DFT results

HfTi2CrC4 (#2) was studied in PBEsol, where its lattice parameter along the a axis equals 3.068 Å, its unit cell dimension b equals 5.266 Å and its unit-cell parameter c equals 5.285 Å.
A P-on-Se substitution (site 4 of 4) in Cu6Zn3Sn3S8Se4 (#8) (P doping level: 25%) was studied in r²SCAN, where its lattice parameter along the a axis equals 7.781 Å, its unit cell dimension b equals 7.663 Å, its unit-cell parameter c equals 17.05 Å, its mean dopant–neighbour distance over the 4 closest atoms equals 2.319 Å and its relative change in volume per atom equals -1.039 %.
In the lab, Ag4HgGe2S7 (Cc) shows a = 17.455, b = 6.809, c = 10.534 Å (on the paper's own axes). Within r²SCAN, Ag4HgGe2S7 (#9) is found to have a lattice parameter along the a axis of 17.63 Å, a unit cell dimension b of 6.815 Å, a unit-cell parameter c of 10.59 Å and an interaxial angle β in the conventional cell of 92.83 deg.
Within r²SCAN, a Sb-on-Zn substitution (site 1 of 2) in CdZn3Se4 (#115) (Sb doping level: 4.17%) is found to have a lattice parameter along the a axis of 4.118 Å, a unit-cell parameter c of 11.59 Å, a mean dopant–neighbour distance over the 4 closest atoms of 2.810 Å and a relative change in volume per atom of 1.779 %.
RuIr3 (#123) was studied in r²SCAN, where its lattice parameter along the a axis equals 2.707 Å, its unit-cell parameter c equals 7.659 Å, its D_calc equals 20.06 g/cc, its average nearest-neighbor distance ⟨dNN⟩ equals 2.694 Å and its min. internuclear distance equals 2.690 Å.
Within r²SCAN, a Hf-on-Ta substitution in Zr3Ta2C5 (#12) (1 out of 6) is found to have a lattice parameter along the a axis of 10.84 Å, a unit cell dimension b of 3.259 Å, a unit-cell parameter c of 7.995 Å, a mean dopant–neighbour distance over the 6 closest atoms of 2.306 Å and a relative change in volume per atom of 0.848 %.
Within PBEsol, CoPt3Ni2 (#12) is found to have a lattice parameter along the a axis of 13.58 Å, a unit cell dimension b of 2.671 Å, a unit-cell parameter c of 4.497 Å, a D_calc of 16.32 g/cc, an average nearest-neighbor distance ⟨dNN⟩ of 2.577 Å and an interaxial angle β in the conventional cell of 108.2 deg.
Within r²SCAN, BaIrGe (#198) is found to have a lattice parameter along the a axis of 6.759 Å, a D_calc of 8.652 g/cc, an average nearest-neighbor distance ⟨dNN⟩ of 2.634 Å and a min. internuclear distance of 2.424 Å.
A Ga-on-Zn substitution (3-fold site) in Ca3RhZn3 (#2) (1 out of 12) was studied in r²SCAN, where its lattice parameter along the a axis equals 4.213 Å, its unit cell dimension b equals 5.806 Å, its unit-cell parameter c equals 14.54 Å, its mean dopant–neighbour distance over the 3 closest atoms equals 2.494 Å and its relative change in volume per atom equals -0.070 %.
Within r²SCAN, Y4BiAs2Se (#10) is found to have a lattice parameter along the a axis of 7.253 Å, a unit cell dimension b of 4.188 Å and a unit-cell parameter c of 7.309 Å.
A Br-on-Se substitution (site 2 of 4) in Ta7Se12 (#12) (1 out of 24) was studied in r²SCAN+D3(BJ), where its lattice parameter along the a axis equals 5.945 Å, its unit cell dimension b equals 10.29 Å, its unit-cell parameter c equals 13.16 Å, its mean dopant–neighbour distance over the 4 closest atoms equals 2.695 Å and its relative change in volume per atom equals 0.153 %.
Within PBEsol, Fe4Pt4Ni (I4/mmm) is found to have a lattice parameter along the a axis of 8.065 Å, a unit-cell parameter c of 3.636 Å, a D_calc of 14.92 g/cc, an average nearest-neighbor distance ⟨dNN⟩ of 2.608 Å and a min. internuclear distance of 2.594 Å.
gamma′-Cu3Al was studied in r²SCAN, where its lattice parameter along the a axis equals 4.192 Å, its unit cell dimension b equals 5.159 Å and its unit-cell parameter c equals 4.457 Å.
A W-on-Hf substitution in Hf2MoPt (#123) (1 out of 16) was studied in r²SCAN, where its lattice parameter along the a axis equals 3.330 Å, its unit-cell parameter c equals 6.451 Å, its mean dopant–neighbour distance over the 14 closest atoms equals 3.015 Å and its relative change in volume per atom equals -0.759 %.
An Au-on-Ag substitution in AgCu2 (#227) (1 out of 8) was studied in r²SCAN, where its lattice parameter along the a axis equals 6.874 Å, its mean dopant–neighbour distance over the 16 closest atoms equals 2.881 Å and its relative change in volume per atom equals -0.100 %.
YCuSTe (#14) was studied in HSE06, where its lattice parameter along the a axis equals 6.330 Å, its unit cell dimension b equals 7.408 Å, its unit-cell parameter c equals 7.395 Å, its D_calc equals 5.989 g/cc, its average nearest-neighbor distance ⟨dNN⟩ equals 2.491 Å and its interaxial angle β in the conventional cell equals 93.43 deg.
Within PBEsol, In7AlPSb7 (#6) is found to have a lattice parameter along the a axis of 6.656 Å, a unit cell dimension b of 5.575 Å, a unit-cell parameter c of 11.03 Å and an interaxial angle β in the conventional cell of 92.44 deg.
Cs4HCl2Br (P2/m) was studied in r²SCAN, where its lattice parameter along the a axis equals 8.564 Å, its unit cell dimension b equals 4.948 Å and its unit-cell parameter c equals 8.582 Å.
Within r²SCAN+rVV10, ScTl5S4 (#12) is found to have a lattice parameter along the a axis of 17.68 Å, a unit cell dimension b of 3.895 Å, a unit-cell parameter c of 8.261 Å, a D_calc of 7.340 g/cc, an average nearest-neighbor distance ⟨dNN⟩ of 2.748 Å and an interaxial angle β in the conventional cell of 108.1 deg.
Ni substituting for Pd in Heusler ScPd2In (Fm-3m) (1 in 16) was studied in r²SCAN, where its lattice parameter along the a axis equals 6.516 Å, its mean dopant–neighbour distance over the 8 closest atoms equals 2.773 Å and its relative change in volume per atom equals -0.765 %.
A Cl-on-P substitution in Hf4FeP (#124) (1 out of 4) was studied in r²SCAN, where its lattice parameter along the a axis equals 6.234 Å, its unit-cell parameter c equals 5.603 Å, its mean dopant–neighbour distance over the 10 closest atoms equals 2.835 Å and its relative change in volume per atom equals 0.744 %.
CdHg3Se2Te2 (#160) was studied in r²SCAN, where its lattice parameter along the a axis equals 4.507 Å and its unit-cell parameter c equals 44.09 Å.
Zr3Pd2In (#123) was studied in r²SCAN (remark: doubtful: the k-mesh, or the interpolation on it, may be too coarse), where its lattice parameter along the a axis equals 3.128 Å and its unit-cell parameter c equals 11.97 Å.
Cu substituting for Mg in RbMgCl3 (Pm-3m) (1 in 7) was studied in r²SCAN, where its lattice parameter along the a axis equals 4.990 Å, its mean dopant–neighbour distance over the 6 closest atoms equals 2.452 Å and its relative change in volume per atom equals -0.931 %.
Within PBEsol, CsVS2O8 (#147) is found to have a lattice parameter along the a axis of 4.893 Å and a unit-cell parameter c of 8.785 Å.
As measured, Na (Im-3m) has a = 4.3 Å (298 K) and a density of 0.97 g/cm³ (β, bcc, 293 K). sodium (Na) (#229) was studied in r²SCAN, where its lattice parameter along the a axis equals 4.225 Å, its D_calc equals 1.012 g/cc, its average nearest-neighbor distance ⟨dNN⟩ equals 3.659 Å and its min. internuclear distance equals 3.659 Å.
Within r²SCAN+D3(BJ), an I-on-Br substitution in ytterbium oxybromide (YbOBr) (#129) (1 out of 8) is found to have a lattice parameter along the a axis of 3.747 Å, a mean dopant–neighbour distance over the 17 closest atoms of 3.641 Å and a relative change in volume per atom of 2.941 %.
A Mg-on-Ca substitution in ilmenite-type calcium tin oxide (1 out of 14) was studied in r²SCAN, where its lattice parameter along the a axis equals 5.489 Å, its unit-cell parameter c equals 15.21 Å, its mean dopant–neighbour distance over the 6 closest atoms equals 2.244 Å and its relative change in volume per atom equals -1.083 %.
As measured, Ta2N (P-31m) has a = 5.285, c = 4.919 Å (β). Within r²SCAN, Ta2N (P-31m) is found to have a lattice parameter along the a axis of 5.291 Å and a unit-cell parameter c of 4.930 Å.
FeCoPt (#187) was studied in r²SCAN, where its lattice parameter along the a axis equals 4.133 Å, its unit-cell parameter c equals 2.613 Å, its D_calc equals 13.31 g/cc, its average nearest-neighbor distance ⟨dNN⟩ equals 2.462 Å and its min. internuclear distance equals 2.386 Å.
Within r²SCAN, TaNbMo2C2 (#156) is found to have a lattice parameter along the a axis of 3.099 Å and a unit-cell parameter c of 9.514 Å.
A Ru-on-Si substitution in chalcopyrite zinc silicon arsenide (1 out of 8) was studied in r²SCAN, where its lattice parameter along the a axis equals 5.605 Å, its unit-cell parameter c equals 10.94 Å, its mean dopant–neighbour distance over the 4 closest atoms equals 2.359 Å and its relative change in volume per atom equals 0.047 %.